Relaxed structures from a DFT study of interstitial P in Al2O3 (R-3c)

They can include metastable forms and reference structures, such as a clean host or a free molecule. Learned potentials proposed many of the starting structures, and made any amorphous part.

A periodic cell (Al32O48P, charge -3), relaxed in r2SCAN with forces of up to 0.34 eV/Å left:
81
Lattice="-4.7595 -8.2436 0 -9.5189 0 0 -4.7595 -2.7479 -8.6638" pbc="T T T"
Al -14.275 -8.216 -8.463
Al -9.501 -8.205 -8.541
Al -7.111 -4.073 -8.422
Al -11.961 -4.207 -8.115
O -10.719 -5.548 -7.769
O -13.754 -4.074 -7.772
O -8.589 -9.516 -7.683
O -13.354 -9.561 -7.588
O -15.897 -8.291 -7.614
O -11.16 -8.33 -7.605
O -13.559 -6.786 -7.637
O -8.689 -6.756 -7.643
O -6.213 -5.461 -7.592
O -8.714 -4.162 -7.582
O -11.092 -2.616 -7.643
O -6.452 -2.561 -7.577
Al -11.84 -6.832 -6.887
Al -7.084 -6.779 -6.758
Al -4.804 -2.655 -6.776
Al -9.48 -2.725 -6.74
Al -9.427 -5.494 -6.384
O -12.338 -5.207 -6.39
Al -16.547 -9.397 -6.338
Al -11.934 -9.536 -6.249
Al -14.158 -5.398 -6.054
O -14.894 -9.66 -5.46
O -7.89 -7.989 -5.46
O -10.35 -9.594 -5.398
O -12.651 -8.019 -5.406
O -15.2 -6.87 -5.423
O -10.476 -6.777 -5.448
O -7.849 -5.56 -5.44
O -10.087 -4.041 -5.438
O -5.613 -3.974 -5.421
O -8.05 -2.681 -5.407
P -12.699 -2.687 -5.273
Al -11.742 -4.531 -4.834
Al -9.536 -8.177 -4.585
Al -7.178 -4.079 -4.58
Al -14.29 -8.243 -4.511
O -13.22 -5.569 -4.432
Al -7.15 -6.835 -4.121
Al -9.539 -2.735 -4.076
Al -12.008 -6.93 -3.978
Al -4.835 -2.679 -3.92
O -6.274 -8.239 -3.291
O -8.804 -6.906 -3.278
O -11.131 -5.379 -3.277
O -6.395 -5.376 -3.269
O -8.584 -4.119 -3.254
O -11.007 -8.207 -3.219
O -6.483 -2.825 -3.207
O -8.784 -1.312 -3.216
O -4.084 -1.11 -3.175
O -13.581 -7.217 -3.068
O -11.045 -2.809 -3.097
O -4.007 -3.834 -2.834
Al -4.633 -5.495 -2.665
Al -9.516 -5.454 -2.411
Al -2.393 -1.35 -2.43
Al -7.159 -1.36 -2.286
Al -11.908 -4.03 -1.975
Al -9.525 -8.201 -1.911
Al -7.119 -4.118 -1.914
Al -14.289 -8.267 -1.82
O -12.776 -5.507 -1.174
O -12.612 -8.377 -1.053
O -7.874 -8.284 -1.08
O -5.512 -6.768 -1.072
O -10.248 -6.727 -1.097
O -8.063 -5.49 -1.109
O -10.251 -4.224 -1.092
O -5.641 -1.358 -1.141
O -10.481 -1.333 -1.081
O -5.544 -4.265 -1.044
O -7.869 -2.656 -1.022
O -3.053 -2.548 -1.034
Al -4.724 -2.74 -0.391
Al -11.915 -6.893 -0.279
Al -7.129 -6.838 -0.242
Al -9.552 -2.725 -0.203

A periodic cell (Al32O48P, charge +5), relaxed in r2SCAN with forces of up to 0.21 eV/Å left:
81
Lattice="-4.7595 -8.2436 0 -9.5189 0 0 -4.7595 -2.7479 -8.6638" pbc="T T T"
Al -14.298 -8.28 -8.432
Al -11.872 -4.141 -8.433
Al -7.15 -4.11 -8.432
O -13.358 -9.614 -7.563
O -13.547 -6.776 -7.635
O -6.225 -5.512 -7.634
O -8.775 -4.255 -7.564
O -13.548 -4.242 -7.635
O -11.187 -2.659 -7.565
O -8.585 -9.654 -7.508
O -11.197 -8.37 -7.507
O -15.939 -8.346 -7.549
O -8.78 -6.749 -7.508
O -10.993 -5.529 -7.55
O -6.388 -2.653 -7.55
Al -9.52 -8.258 -6.918
Al -11.95 -6.879 -6.764
Al -7.112 -6.844 -6.765
Al -9.521 -2.762 -6.773
Al -4.74 -2.808 -6.765
Al -14.28 -5.509 -6.584
Al -16.639 -9.692 -6.241
Al -11.963 -9.619 -6.239
Al -9.478 -5.461 -6.24
O -10.212 -9.656 -5.471
O -7.967 -8.161 -5.472
O -10.383 -6.959 -5.472
O -15.032 -9.782 -5.415
O -12.652 -8.088 -5.35
O -7.807 -5.633 -5.352
O -10.206 -4.027 -5.415
O -12.862 -2.81 -5.353
O -8.084 -2.723 -5.415
O -15.096 -6.798 -5.346
O -12.756 -5.576 -5.346
O -5.469 -4.161 -5.346
Al -14.316 -8.368 -4.615
Al -11.789 -4.111 -4.614
Al -7.218 -4.051 -4.615
Al -9.521 -8.257 -4.356
Al -4.761 -5.508 -4.229
Al -9.519 -2.763 -4.078
Al -11.847 -6.926 -4.04
Al -7.202 -6.907 -4.04
Al -4.748 -2.696 -4.04
O -6.214 -8.257 -3.299
O -11.175 -5.395 -3.299
O -8.563 -4.158 -3.26
O -11.206 -2.892 -3.261
O -6.411 -2.878 -3.3
O -8.79 -1.234 -3.261
O -10.974 -8.261 -3.203
O -8.795 -6.997 -3.204
O -4.032 -1.27 -3.204
O -13.571 -6.798 -3.142
O -6.234 -5.476 -3.145
O -3.991 -4.248 -3.149
Al -9.527 -5.52 -2.391
Al -7.129 -1.391 -2.391
Al -2.385 -1.378 -2.39
Al -14.27 -8.313 -1.938
Al -11.86 -4.101 -1.938
Al -7.19 -4.118 -1.938
Al -9.52 -8.258 -1.775
P -4.763 -5.514 -1.769
O -12.641 -8.347 -1.089
O -7.836 -8.348 -1.053
O -10.286 -6.757 -1.054
O -5.452 -6.773 -1.12
O -12.846 -5.48 -1.121
O -8.036 -5.512 -1.089
O -10.246 -4.264 -1.121
O -5.504 -4.286 -1.12
O -3.126 -2.674 -1.089
O -7.859 -2.642 -1.122
O -10.457 -1.385 -1.121
O -5.679 -1.428 -1.055
Al -9.521 -2.764 -0.399
Al -11.943 -6.887 -0.19
Al -7.122 -6.846 -0.189
Al -4.737 -2.798 -0.19

A periodic cell (Al76O114P, charge +5), relaxed in r2SCAN with forces of up to 0.11 eV/Å left:
191
Lattice="7.1392 9.6176 4.3319 11.8987 -1.3739 -4.3319 -4.7595 10.9915 -4.3319" pbc="T T T"
O 7.886 8.138 -7.572
O 5.507 9.745 -7.583
O 8.107 10.987 -7.591
Al 7.139 9.606 -6.726
Al 9.529 10.906 -6.262
Al 7.15 6.882 -6.244
Al 4.77 10.992 -6.24
P 9.518 13.734 -6.058
O 8.793 4.232 -5.392
O 6.193 5.478 -5.407
O 10.96 5.518 -5.43
O 4.051 6.761 -5.384
O 8.782 6.757 -5.402
O 1.657 8.355 -5.397
O 6.417 8.364 -5.404
O 11.163 8.364 -5.42
O 3.841 9.626 -5.407
O 8.601 9.616 -5.404
O 1.649 10.888 -5.404
O 6.44 10.905 -5.415
O 11.153 10.903 -5.414
O 4.034 12.486 -5.407
O 8.83 12.474 -5.437
O 6.245 13.743 -5.414
O 10.955 13.776 -5.438
O 8.771 14.964 -5.441
Al 7.139 4.111 -4.57
Al 11.797 4.185 -4.61
Al 9.519 8.233 -4.559
Al 0.01 8.25 -4.57
Al 4.774 8.274 -4.562
Al 2.395 12.358 -4.566
Al 11.887 12.343 -4.52
Al 7.124 12.387 -4.519
Al 9.545 16.488 -4.521
Al 11.842 1.303 -4.054
Al 9.481 5.509 -4.083
Al 4.792 5.555 -4.081
Al -2.373 9.579 -4.083
Al 2.386 9.632 -4.087
Al 7.14 9.627 -4.081
Al 11.904 9.595 -4.082
Al 4.737 13.747 -4.082
Al 11.915 17.878 -4.082
O 10.461 4.087 -3.262
O 12.601 5.348 -3.259
O 3.1 5.398 -3.265
O 12.825 8.22 -3.251
O -1.63 11.139 -3.262
O 7.874 11.126 -3.255
O 3.085 13.637 -3.251
O 12.603 13.622 -3.256
O 8.078 16.47 -3.256
O 8.073 0.004 -3.241
O 10.244 1.267 -3.233
O 7.844 2.863 -3.235
O 5.617 4.129 -3.24
O 7.847 5.381 -3.247
O 0.756 6.924 -3.24
O 5.49 6.999 -3.218
O 10.243 6.963 -3.24
O -1.444 8.228 -3.247
O 3.318 8.264 -3.237
O 8.068 8.257 -3.234
O 0.738 9.485 -3.235
O 5.495 9.522 -3.238
O 10.259 9.48 -3.244
O 3.099 11.113 -3.242
O 12.625 11.086 -3.236
O 10.443 12.318 -3.216
O 0.92 12.361 -3.232
O 5.667 12.377 -3.236
O 7.825 13.65 -3.216
O 5.46 15.229 -3.244
O 14.992 15.224 -3.234
O 10.288 15.252 -3.216
O 12.838 16.511 -3.244
O 10.264 17.757 -3.236
O 12.779 2.761 -3.128
O -1.642 13.814 -3.124
Al 9.519 13.74 -2.666
Al 4.803 2.695 -2.43
Al 9.493 2.734 -2.392
Al -2.401 6.874 -2.403
Al 2.405 6.936 -2.431
Al 7.152 6.888 -2.403
Al 11.889 6.875 -2.394
Al 9.514 10.915 -2.419
Al 0.026 10.977 -2.392
Al 4.736 10.992 -2.404
Al 14.29 10.972 -2.405
Al 2.389 15.12 -2.393
Al 11.966 15.148 -2.419
Al 7.075 15.155 -2.419
Al 9.53 19.256 -2.405
Al 2.38 4.122 -2.15
Al 4.769 -0.022 -1.913
Al 7.157 4.13 -1.93
Al 11.821 4.154 -1.931
Al 9.524 8.229 -1.912
Al 14.273 8.235 -1.907
Al -0.015 8.256 -1.931
Al 4.774 8.265 -1.912
Al 11.934 12.295 -1.909
Al 2.374 12.376 -1.908
Al 7.06 12.37 -1.909
Al 16.633 12.369 -1.912
Al 0.066 16.539 -1.931
Al 4.743 16.491 -1.912
Al 9.561 16.554 -1.91
O 8.819 12.376 -1.203
O 11.049 13.816 -1.204
O 8.687 15.028 -1.203
O 6.181 2.78 -1.076
O 8.8 4.013 -1.088
O 6.436 5.612 -1.097
O 11.167 5.604 -1.073
O 15.918 5.582 -1.081
O 3.801 6.842 -1.051
O 13.363 6.831 -1.084
O 8.599 6.877 -1.071
O 1.641 8.086 -1.076
O 6.407 8.132 -1.061
O 11.174 8.122 -1.073
O 15.934 8.126 -1.075
O 4.025 9.726 -1.072
O 13.554 9.723 -1.075
O 8.786 9.759 -1.075
O 1.449 10.991 -1.075
O 6.214 10.999 -1.064
O 10.968 10.973 -1.052
O 15.742 10.99 -1.072
O 13.545 12.249 -1.064
O 4.022 12.254 -1.075
O 1.614 13.865 -1.083
O 6.398 13.868 -1.052
O 3.826 15.116 -1.072
O 1.648 16.381 -1.072
O 6.437 16.365 -1.075
O 4.036 17.968 -1.07
O 6.217 19.24 -1.061
O 4.023 1.534 -1.048
O 1.602 2.838 -0.967
O -0.685 3.994 -1.049
O 3.882 4.09 -0.968
O 1.656 5.439 -0.969
Al 2.376 1.255 -0.279
Al 4.862 5.555 -0.277
Al 9.51 5.502 -0.227
Al 2.379 9.637 -0.233
Al 7.129 9.624 -0.238
Al 11.917 9.59 -0.231
Al 16.643 9.609 -0.234
Al 4.726 13.738 -0.23
Al 9.518 13.74 -0.178
Al 2.388 17.867 -0.227
Al 2.38 4.126 0.172
Al 7.169 6.896 0.249
Al 4.745 10.992 0.245
Al 14.286 10.98 0.246
Al 4.849 2.736 0.278
Al 11.906 6.864 0.251
Al 2.348 6.956 0.278
Al 9.552 10.935 0.25
Al 2.371 15.11 0.252
Al 7.072 15.114 0.251
O 5.47 4.276 1.073
O 8.048 5.51 1.092
O 10.256 6.746 1.098
O 5.449 6.761 1.071
O 12.637 8.343 1.094
O 3.115 8.358 1.099
O 7.875 8.376 1.085
O 5.696 9.638 1.097
O 10.454 9.609 1.115
O 3.106 10.869 1.091
O 7.905 10.933 1.092
O 12.635 10.857 1.096
O 5.463 12.483 1.096
O 10.263 12.478 1.067
O 3.286 13.738 1.095
O 8.053 13.726 1.067
O 5.473 14.995 1.115
O 3.146 5.421 1.196
Al 9.527 8.224 1.929
Al 4.76 8.274 1.94
Al 7.07 12.355 1.901
Al 7.136 9.599 2.401
O 6.213 8.235 3.244
O 8.78 9.481 3.234
O 6.456 11.119 3.256

A periodic cell (Al32O48P, charge +4, atomic moments summing to 0.7 μB), relaxed in r2SCAN with forces of up to 0.29 eV/Å left:
81
Lattice="-4.7595 -8.2436 0 -9.5189 0 0 -4.7595 -2.7479 -8.6638" pbc="T T T"
Al -14.275 -8.206 -8.429
Al -9.495 -8.243 -8.43
Al -7.158 -4.12 -8.429
O -13.351 -9.595 -7.622
O -15.918 -8.343 -7.569
O -11.16 -8.349 -7.623
O -8.793 -6.75 -7.569
O -6.218 -5.475 -7.568
O -6.418 -2.624 -7.623
O -8.613 -9.619 -7.536
O -13.526 -6.753 -7.536
O -10.96 -5.493 -7.519
O -13.563 -4.227 -7.518
O -8.79 -4.196 -7.536
O -11.166 -2.604 -7.519
Al -11.896 -4.108 -6.887
Al -11.858 -6.907 -6.767
Al -7.137 -6.857 -6.753
Al -9.492 -2.677 -6.766
Al -4.82 -2.743 -6.766
Al -11.896 -9.604 -6.502
Al -16.643 -9.548 -6.237
Al -14.331 -5.498 -6.237
Al -9.475 -5.521 -6.238
O -12.581 -5.5 -5.475
O -10.353 -4.008 -5.476
O -12.757 -2.821 -5.475
O -14.993 -9.731 -5.41
O -7.86 -8.113 -5.412
O -15.208 -6.854 -5.413
O -10.456 -6.859 -5.411
O -7.863 -5.604 -5.412
O -5.481 -3.981 -5.41
O -10.364 -9.697 -5.342
O -12.584 -8.234 -5.342
O -7.982 -2.642 -5.343
Al -14.338 -8.208 -4.59
Al -9.466 -8.188 -4.59
Al -7.126 -4.173 -4.59
Al -11.897 -4.108 -4.35
Al -7.137 -6.856 -4.083
Al -11.867 -6.788 -4.071
Al -4.713 -2.794 -4.07
Al -9.589 -2.743 -4.07
Al -7.137 -1.36 -4.033
O -10.967 -8.205 -3.302
O -6.226 -8.238 -3.257
O -13.53 -6.966 -3.286
O -8.789 -6.954 -3.257
O -6.396 -5.375 -3.257
O -8.605 -4.094 -3.285
O -6.391 -2.864 -3.301
O -8.813 -1.254 -3.301
O -4.037 -1.264 -3.285
O -11.161 -5.357 -3.209
O -3.827 -4.121 -3.208
O -11.181 -2.846 -3.209
Al -9.511 -5.462 -2.394
Al -4.743 -5.499 -2.394
Al -2.398 -1.366 -2.394
Al -14.339 -8.226 -1.975
Al -9.482 -8.177 -1.976
Al -7.109 -4.165 -1.976
Al -11.896 -4.108 -1.789
P -7.137 -1.361 -1.525
O -7.875 -8.354 -1.112
O -10.259 -6.762 -1.083
O -5.473 -6.748 -1.112
O -8.064 -5.469 -1.112
O -5.494 -4.202 -1.084
O -10.418 -1.364 -1.084
O -12.673 -8.349 -1.046
O -12.813 -5.516 -1.049
O -10.219 -4.2 -1.048
O -7.838 -2.662 -1.048
O -3.138 -2.611 -1.049
O -5.66 -1.317 -1.048
Al -7.138 -6.856 -0.367
Al -11.868 -6.86 -0.173
Al -4.776 -2.757 -0.174
Al -9.528 -2.708 -0.172

A periodic cell (Al32O48P, charge -2, atomic moments summing to 0.6 μB), relaxed in r2SCAN with forces of up to 0.28 eV/Å left:
81
Lattice="-4.7595 -8.2436 0 -9.5189 0 0 -4.7595 -2.7479 -8.6638" pbc="T T T"
Al -14.271 -8.201 -8.462
Al -9.504 -8.207 -8.532
Al -7.118 -4.076 -8.416
Al -11.956 -4.196 -8.159
O -10.721 -5.546 -7.775
O -13.747 -4.008 -7.741
O -13.366 -9.554 -7.588
O -8.582 -9.528 -7.641
O -15.898 -8.281 -7.632
O -11.165 -8.321 -7.595
O -13.562 -6.761 -7.617
O -8.689 -6.761 -7.635
O -6.202 -5.446 -7.573
O -8.72 -4.162 -7.589
O -11.11 -2.611 -7.622
O -6.483 -2.555 -7.577
Al -11.838 -6.804 -6.891
Al -7.08 -6.78 -6.759
Al -4.865 -2.615 -6.774
Al -9.476 -2.725 -6.742
Al -16.537 -9.397 -6.378
Al -9.417 -5.491 -6.397
O -12.341 -5.142 -6.405
Al -11.953 -9.521 -6.25
Al -14.162 -5.421 -6.058
O -14.913 -9.666 -5.456
O -7.887 -8.025 -5.458
O -10.331 -9.614 -5.417
O -12.654 -8.022 -5.397
O -15.206 -6.877 -5.419
O -10.492 -6.756 -5.446
O -7.843 -5.572 -5.442
O -10.072 -4.046 -5.437
O -5.577 -3.948 -5.408
O -8.047 -2.68 -5.406
P -12.617 -2.716 -5.219
Al -11.684 -4.608 -4.828
Al -9.543 -8.17 -4.596
Al -7.184 -4.089 -4.581
Al -14.297 -8.247 -4.504
O -13.199 -5.585 -4.449
Al -7.147 -6.844 -4.116
Al -9.53 -2.737 -4.075
Al -12.021 -6.953 -3.96
Al -4.881 -2.712 -3.944
O -6.271 -8.239 -3.282
O -8.806 -6.923 -3.282
O -11.131 -5.391 -3.255
O -6.395 -5.374 -3.275
O -10.995 -8.227 -3.233
O -8.59 -4.122 -3.249
O -6.501 -2.83 -3.208
O -8.79 -1.312 -3.21
O -4.055 -1.156 -3.24
O -13.586 -7.214 -3.055
O -11.085 -2.785 -3.141
O -4.005 -3.837 -2.867
Al -4.64 -5.494 -2.653
Al -9.512 -5.462 -2.404
Al -2.388 -1.333 -2.399
Al -7.163 -1.362 -2.294
Al -11.912 -4.032 -1.976
Al -9.52 -8.208 -1.935
Al -7.123 -4.115 -1.908
Al -14.289 -8.264 -1.807
O -12.784 -5.505 -1.164
O -5.632 -1.359 -1.157
O -12.601 -8.377 -1.051
O -7.878 -8.292 -1.094
O -5.512 -6.773 -1.051
O -10.244 -6.731 -1.1
O -8.067 -5.482 -1.104
O -5.536 -4.268 -1.055
O -10.25 -4.206 -1.095
O -10.479 -1.337 -1.072
O -7.87 -2.643 -1.003
O -3.05 -2.554 -1.037
Al -4.723 -2.743 -0.396
Al -11.908 -6.885 -0.295
Al -7.14 -6.836 -0.243
Al -9.554 -2.708 -0.19

A periodic cell (Al32O48P, charge +2, atomic moments summing to 0.6 μB), relaxed in r2SCAN with forces of up to 0.38 eV/Å left:
81
Lattice="-4.7595 -8.2436 0 -9.5189 0 0 -4.7595 -2.7479 -8.6638" pbc="T T T"
Al -14.271 -8.225 -8.434
Al -9.515 -8.236 -8.434
Al -7.142 -4.106 -8.434
O -13.343 -9.593 -7.6
O -11.164 -8.358 -7.599
O -15.924 -8.326 -7.585
O -8.776 -6.754 -7.584
O -6.23 -5.487 -7.583
O -6.423 -2.616 -7.599
O -8.612 -9.578 -7.522
O -13.561 -6.772 -7.522
O -10.929 -5.545 -7.529
O -13.624 -4.229 -7.529
O -8.756 -4.218 -7.522
O -11.136 -2.55 -7.53
Al -11.896 -4.107 -7.235
Al -11.885 -6.923 -6.752
Al -9.464 -2.691 -6.752
Al -4.82 -2.712 -6.752
Al -7.137 -6.857 -6.749
Al -11.897 -9.604 -6.35
Al -16.649 -9.55 -6.246
Al -14.326 -5.502 -6.245
Al -9.475 -5.515 -6.246
O -12.59 -5.522 -5.494
O -10.33 -4.004 -5.496
O -12.77 -2.803 -5.497
O -15.01 -9.714 -5.433
O -10.287 -9.723 -5.383
O -12.601 -8.154 -5.383
O -7.857 -8.107 -5.415
O -15.213 -6.855 -5.414
O -10.434 -6.853 -5.432
O -7.861 -5.61 -5.415
O -5.487 -4.003 -5.432
O -8.042 -2.697 -5.384
Al -14.317 -8.214 -4.604
Al -9.482 -8.203 -4.606
Al -7.132 -4.154 -4.606
Al -11.898 -4.108 -4.458
Al -7.137 -6.856 -4.082
Al -11.876 -6.801 -4.118
Al -4.718 -2.78 -4.119
Al -9.574 -2.744 -4.118
Al -7.137 -1.361 -3.357
O -6.233 -8.223 -3.254
O -10.907 -8.15 -3.344
O -8.773 -6.956 -3.255
O -13.536 -6.948 -3.298
O -11.166 -5.356 -3.253
O -6.405 -5.388 -3.254
O -8.617 -4.108 -3.298
O -3.825 -4.118 -3.252
O -11.18 -2.85 -3.253
O -6.371 -2.945 -3.345
O -4.018 -1.267 -3.298
O -8.891 -1.23 -3.343
Al -9.518 -5.475 -2.408
Al -4.75 -5.486 -2.407
Al -2.384 -1.366 -2.408
Al -14.333 -8.209 -1.966
Al -9.47 -8.192 -1.966
Al -7.127 -4.168 -1.966
Al -11.897 -4.108 -1.871
P -7.137 -1.361 -1.177
O -7.844 -8.346 -1.105
O -10.263 -6.757 -1.091
O -5.496 -6.726 -1.104
O -12.826 -5.472 -1.074
O -8.072 -5.5 -1.105
O -10.251 -4.233 -1.074
O -5.488 -4.201 -1.092
O -3.095 -2.622 -1.074
O -10.42 -1.37 -1.091
O -12.773 -8.177 -0.999
O -7.936 -2.835 -1
O -5.461 -1.316 -1
Al -7.138 -6.857 -0.293
Al -11.892 -6.805 -0.198
Al -9.564 -2.757 -0.197
Al -4.716 -2.765 -0.198

A periodic cell (Al76O114P, charge -3), relaxed in r2SCAN with forces of up to 0.12 eV/Å left:
191
Lattice="7.1392 9.6176 4.3319 11.8987 -1.3739 -4.3319 -4.7595 10.9915 -4.3319" pbc="T T T"
O 7.661 8.263 -7.793
O 8.063 11.071 -7.662
O 5.443 9.763 -7.596
Al 7.1 9.662 -6.765
O 9.095 7.128 -6.395
Al 4.734 10.995 -6.257
Al 9.643 11.183 -6.329
Al 7.273 6.911 -6.042
O 1.693 8.341 -5.455
O 11.302 10.931 -5.464
O 8.779 4.262 -5.399
O 6.209 5.449 -5.404
O 10.948 5.533 -5.443
O 4.017 6.733 -5.406
O 6.286 8.329 -5.435
O 11.349 8.284 -5.448
O 3.821 9.616 -5.415
O 1.658 10.878 -5.427
O 6.313 10.955 -5.403
O 4.008 12.47 -5.406
O 8.791 12.605 -5.444
O 6.215 13.74 -5.41
O 10.987 13.764 -5.415
O 8.789 15.061 -5.434
P 8.739 9.644 -5.243
Al 9.691 7.79 -4.83
Al 0.05 8.273 -4.705
Al 11.887 4.163 -4.581
Al 4.74 8.224 -4.574
Al 2.377 12.344 -4.557
Al 7.146 12.352 -4.573
Al 11.923 12.385 -4.564
Al 9.52 16.514 -4.581
Al 7.118 4.066 -4.521
O 8.212 6.743 -4.431
Al 11.891 1.407 -4.111
Al 4.776 5.474 -4.096
Al 2.423 9.617 -4.101
Al 11.868 9.626 -4.079
Al 4.759 13.738 -4.075
Al 9.518 13.761 -4.098
Al 11.909 17.86 -4.098
Al 9.414 5.394 -3.973
Al 7.082 9.63 -3.884
Al -2.445 9.478 -3.763
O -1.195 8.122 -3.453
O 8.047 -0.01 -3.255
O 10.233 1.281 -3.268
O 12.618 2.899 -3.264
O 12.619 5.403 -3.266
O 0.843 6.926 -3.268
O 10.29 6.951 -3.258
O 3.327 8.224 -3.258
O 12.84 8.247 -3.251
O 0.814 9.508 -3.282
O -1.581 11.083 -3.324
O 0.936 12.362 -3.26
O 10.438 12.377 -3.262
O 12.628 13.622 -3.251
O -1.633 13.694 -3.271
O 7.866 13.673 -3.265
O 10.252 15.229 -3.254
O 14.986 15.171 -3.285
O 8.068 16.501 -3.265
O 12.771 16.461 -3.292
O 10.253 17.75 -3.261
O 7.855 2.755 -3.236
O 5.645 4.073 -3.245
O 10.434 4.1 -3.229
O 3.136 5.362 -3.245
O 5.52 6.951 -3.239
O 5.419 9.519 -3.209
O 3.116 11.112 -3.249
O 12.647 11.12 -3.249
O 5.653 12.394 -3.213
O 3.102 13.63 -3.236
O 5.489 15.228 -3.249
O 7.855 5.09 -3.055
O 7.807 11.212 -3.135
O 10.392 9.558 -3.043
O 7.879 8.466 -2.802
Al 7.293 6.804 -2.674
Al -2.324 6.865 -2.55
Al 4.734 2.73 -2.407
Al 9.496 2.72 -2.384
Al 14.261 2.822 -2.412
Al 2.443 6.847 -2.41
Al 11.903 6.887 -2.395
Al 0.04 10.967 -2.418
Al 4.744 11.011 -2.375
Al 9.515 11.007 -2.396
Al 14.278 10.996 -2.406
Al 2.384 15.132 -2.406
Al 7.142 15.127 -2.429
Al 11.934 15.127 -2.408
Al 9.52 19.229 -2.42
Al 0.105 8.194 -2.037
Al 4.76 0.004 -1.94
Al 2.38 4.121 -1.923
Al 11.886 4.124 -1.92
Al 4.806 8.232 -1.892
Al 9.489 8.317 -1.941
Al 14.277 8.251 -1.935
Al 2.378 12.38 -1.918
Al 7.135 12.39 -1.894
Al 11.898 12.367 -1.925
Al 16.647 12.378 -1.919
Al 0.01 16.503 -1.925
Al 4.763 16.505 -1.922
Al 9.542 16.465 -1.949
Al 7.104 4.071 -1.819
O 6.274 19.235 -1.163
O 4.022 1.496 -1.09
O 6.198 2.712 -1.058
O 1.453 2.769 -1.106
O -0.739 4.044 -1.088
O 4.03 4.012 -1.079
O 1.653 5.606 -1.079
O 11.166 5.599 -1.079
O 15.904 5.613 -1.103
O 8.611 6.83 -1.114
O 3.847 6.852 -1.09
O 13.353 6.88 -1.095
O 1.697 8.114 -1.099
O 11.162 8.111 -1.057
O 15.906 8.142 -1.084
O 4.02 9.736 -1.071
O 13.537 9.729 -1.087
O 1.502 11.004 -1.082
O 6.2 11.004 -1.054
O 15.731 10.99 -1.094
O 13.551 12.24 -1.084
O 4.024 12.265 -1.069
O 8.796 12.293 -1.064
O 11.169 13.847 -1.091
O 1.675 13.869 -1.076
O 6.417 13.859 -1.076
O 3.859 15.109 -1.093
O 8.619 15.105 -1.1
O 1.652 16.373 -1.098
O 6.458 16.352 -1.14
O 8.789 3.963 -1.025
O 6.392 5.571 -1.042
O 8.826 9.796 -0.99
O 10.998 11.053 -1.026
O 4.051 17.955 -1.023
O 6.308 8.151 -0.918
Al 2.344 1.319 -0.28
Al 4.768 5.494 -0.231
Al 9.508 5.498 -0.23
Al 2.377 9.624 -0.247
Al 7.144 9.61 -0.227
Al 11.871 9.621 -0.247
Al 16.656 9.62 -0.244
Al 4.769 13.741 -0.241
Al 9.534 13.741 -0.239
Al 2.344 17.869 -0.205
Al 4.761 2.745 0.232
Al 2.382 6.881 0.227
Al 7.125 6.88 0.176
Al 11.878 6.882 0.242
Al 14.261 10.956 0.238
Al 2.378 15.113 0.231
Al 7.18 15.122 0.215
Al 4.762 10.988 0.256
Al 9.514 10.999 0.261
O 5.483 4.215 1.094
O 3.296 5.513 1.072
O 8.06 5.504 1.086
O 5.474 6.733 1.098
O 10.239 6.758 1.095
O 7.874 8.343 1.094
O 3.112 8.358 1.073
O 12.649 8.354 1.057
O 5.667 9.649 1.121
O 10.452 9.626 1.087
O 3.111 10.89 1.091
O 7.85 10.902 1.086
O 12.625 10.873 1.092
O 5.484 12.489 1.085
O 10.234 12.481 1.101
O 3.311 13.747 1.09
O 8.064 13.75 1.081
O 5.516 14.985 1.058
Al 4.763 8.242 1.915
Al 7.139 12.371 1.92
Al 9.52 8.259 2.014
Al 7.13 9.611 2.408
O 6.162 8.233 3.199
O 8.777 9.532 3.185
O 6.393 11.126 3.237
